Calculated properties

Fe2AlGe (space group I4/mmm) was studied in PBEsol, where its density equals 7.701 g/cm3, its mean NN distance equals 2.428 Å, its a equals 8.029 Å and its c-axis length equals 5.654 Å.
Within PBEsol, Pb2MgReO6 (space group Fm-3m) is found to have a density of 9.645 g/cm3, a mean NN distance of 2.098 Å, an a of 7.918 Å and a mean distance between the magnesium site and the 6 closest atoms of 2.055 Å.
Within rVV10, ScHI2 (space group R3m) is found to have a density of 5.134 g/cm3, a mean NN distance of 2.617 Å, an a of 3.841 Å, a c-axis length of 22.77 Å and a mean distance between the scandium site and the 3 closest atoms of 2.217 Å.
Within r²SCAN, BaCaZrTiO6 (space group P4mm) is found to have a density of 5.046 g/cm3, a mean NN distance of 2.093 Å, an a of 4.015 Å, a c-axis length of 8.419 Å and a mean distance between the calcium site and the 8 closest atoms of 2.669 Å.
Within r²SCAN, Ba6MgHg (space group I4/mmm) is found to have a density of 4.138 g/cm3, a mean NN distance of 3.824 Å, an a of 6.116 Å, a c-axis length of 22.51 Å and a mean distance between the mercury site and the 8 closest atoms of 3.656 Å.
Ni8Li (space group I4/mmm) was studied in r²SCAN, where its density equals 8.332 g/cm3, its mean NN distance equals 2.435 Å, its a equals 7.379 Å, its c-axis length equals 3.488 Å and its mean distance between the nickel site and the 12 closest atoms equals 2.460 Å.
Within PBEsol, MgLi2SiS4 (space group Ama2) is found to have a density of 2.014 g/cm3, a mean NN distance of 2.185 Å, an a of 7.293 Å, a b of 7.762 Å and a c-axis length of 11.33 Å.
Within r²SCAN, Ti4CoNi3 (space group P-1) (P-1 order with 50% unlike pairs) is found to have a density of 6.633 g/cm3, a mean NN distance of 2.493 Å, an a of 5.714 Å, a b of 6.229 Å and a c-axis length of 6.230 Å.
Within r2SCAN+D3(BJ), NbS2H (space group R3m) is found to have a density of 4.383 g/cm3, a mean NN distance of 2.218 Å, an a of 3.324 Å, a c-axis length of 18.77 Å and a mean distance between the niobium site and the 3 closest atoms of 1.919 Å.
MgFePd6 (space group Cmmm) was studied in r²SCAN, where its density equals 10.07 g/cm3, its mean NN distance equals 2.731 Å, its a equals 5.553 Å, its b equals 15.39 Å and its c-axis length equals 5.548 Å.
cubic perovskite PbHfO3 was studied in r²SCAN, where its density equals 10.31 g/cm3, its mean NN distance equals 2.230 Å, its a equals 4.119 Å and its mean distance between the hafnium site and the 6 closest atoms equals 2.059 Å.
Within r²SCAN, HfNi4Zn (space group F-43m) is found to have a density of 10.66 g/cm3, a mean NN distance of 2.488 Å, an a of 6.682 Å and a mean distance between the nickel site and the 6 closest atoms of 2.362 Å.
Within r²SCAN, VGe2 (space group P6_222) is found to have a density of 7.536 g/cm3, a mean NN distance of 2.584 Å, an a of 4.777 Å, a c-axis length of 6.563 Å and a smallest separation between any vanadium atom and another atom of 2.588 Å. Experimentally, it has a = 4.806, c = 6.634 Å (C40 (CrSi2 type), metastable, synthesized at high pressure, X-ray powder diffraction).
Ti5WC2 (space group Pm) was studied in PBEsol, where its density equals 6.700 g/cm3, its mean NN distance equals 2.073 Å, its a equals 2.992 Å, its b equals 4.283 Å, its c-axis length equals 8.680 Å and its β (conventional cell) equals 94.78 degrees.
Within HSE06, Fe4As3PSe4 (space group P-1) (P-1 order with 40% unlike pairs) is found to have a density of 7.303 g/cm3, a mean NN distance of 2.310 Å, an a of 6.412 Å, a b of 8.180 Å and a c-axis length of 8.223 Å.
Within r²SCAN, LaB6 (space group Pm-3m) is found to have a density of 4.725 g/cm3, a mean NN distance of 1.860 Å, an a of 4.153 Å and a mean distance between the lanthanum site and the 24 closest atoms of 3.052 Å. Experimentally, it has a density of 4.72 g/cm³ (cubic, CsCl type) and a = 4.153 Å (cubic, CsCl type).
Y2CoPtGa4Al8 (space group I4/mmm) was studied in r²SCAN, where its density equals 5.460 g/cm3, its mean NN distance equals 2.500 Å, its a equals 5.851 Å, its c-axis length equals 16.46 Å and its mean distance between the cobalt site and the 8 closest atoms equals 2.402 Å.
Sr2CoPd3Al4 (space group P-4m2) was studied in PBEsol, where its density equals 5.759 g/cm3, its mean NN distance equals 2.649 Å, its a equals 4.334 Å, its c-axis length equals 10.15 Å and its average distance from the Al site to its first coordination shell equals 2.509 Å.
SiBr4 (space group I-43m) was studied in HSE06+D3, where its density equals 2.658 g/cm3 and its mean NN distance equals 2.189 Å. In the lab, SiBr4 (cubic, Pa-3) shows a density of 3.292 g/cm³ (194 K).
NbCu2 (space group Fd-3m) was studied in r²SCAN, where its density equals 8.904 g/cm3, its mean NN distance equals 2.579 Å, its a equals 6.898 Å and its mean distance between the copper site and the 6 closest atoms equals 2.439 Å.
Within PBEsol, AlYMg2 (space group Fm-3m) is found to have a density of 3.171 g/cm3, a mean NN distance of 3.036 Å, an a of 7.011 Å and a mean distance between the magnesium site and the 8 closest atoms of 3.036 Å.
MnCo4Pd4 (space group I4/mmm) was studied in PBEsol, where its density equals 10.34 g/cm3, its mean NN distance equals 2.486 Å, its a equals 7.962 Å, its c-axis length equals 3.630 Å and its mean distance between the palladium site and the 12 closest atoms equals 2.654 Å.
Within PBEsol, AlPd3 (space group Pm-3m) is found to have a density of 10.08 g/cm3, a mean NN distance of 2.722 Å, an a of 3.850 Å and a mean distance between the aluminum site and the 12 closest atoms of 2.722 Å.
Within PBEsol, UCu2Si2 (space group I4/mmm) is found to have a density of 9.248 g/cm3, a mean NN distance of 2.473 Å, an a of 3.907 Å, a c-axis length of 9.913 Å and a mean distance between the copper site and the 4 closest atoms of 2.354 Å. Experimentally, it has a = 3.981, c = 9.939 Å (polycrystal, X-ray powder diffraction).